Simulation summary

Calculations on a (111) slab of Al2Ti6C (about 14 Å thick (on the ordered crystal's own axes)) with r²SCAN yield a density of states within about 0.2 eV of the Fermi energy of 0.829 states/eV per atom, a spin polarisation of the electronic states near the Fermi level of -34.37 % and a highest spin moment of any atom of 0.665 μ_B.
Calculations on the (010) surface of CsNa2F3 (Immm) (11.4 Å film) with r²SCAN+SOC yield a valence band maximum below the vacuum level of 6.3 eV.
Calculations on Sm6O6TeS2 (P-31m) with GGA-PBEsol yield a magnetization M of 2.0 μ_B/atom.
Calculations on MoWTaSe6 (Cm) with HSE06+D3(BJ) yield a density of states within about 0.2 eV of the Fermi energy of 0.290 states/eV per atom.
In experiments on RbAg3Se2 (C2/m), the volume is 24.75 Å³/atom (diffraction). With GGA-PBEsol, we obtain for RbAg3Se2 (C2/m) a V/N of 24 Å³/atom.
Calculations on a neutral Ti monovacancy (11-fold site) in AuTi6As2 (P31m) (27-atom cell) with rev-vdW-DF2 (remark: doubtful: a label or description may not fit the structure that was computed) yield a density of states within about 0.4 eV of the Fermi energy of 0.949 states/eV per atom.
With rVV10, we obtain for a sheet of HfZrVS6 (P312) (1 layer) a cleaving energy of 0.4 J/m².
With revTPSS, we obtain for Sc2Al2Na4Te3Se5 (Cm) an electron effective mass m* of 0.36 m_e.
Calculations on the (110) facet of Cs2RuCl6 (cesium hexachlororuthenate(IV)) (Fm-3m) (3.6 Å film) with r²SCAN+D3(BJ) yield a highest spin moment of any atom of 1.470 μ_B.
With GGA-PBEsol, we obtain for the Au4Pd4Hf(100) surface (I4/mmm) (8.6 Å film) an E_surf of 1.7 J/m².
Calculations on the Mo2V7(001) surface (C2/m) (8.5 Å film) with HSE06 yield a work function φ of 3.6 eV.
Calculations on a (10-10) slab of AlCo3Sc2 (about 9 Å thick (on the ordered crystal's own axes), with Ni for the outermost Co) with HSE12s yield a density of states within about 0.2 eV of the Fermi energy of 0.431 states/eV per atom, a spin polarisation of the electronic states near the Fermi level of 2.15 % and a highest spin moment of any atom of 2.007 μ_B.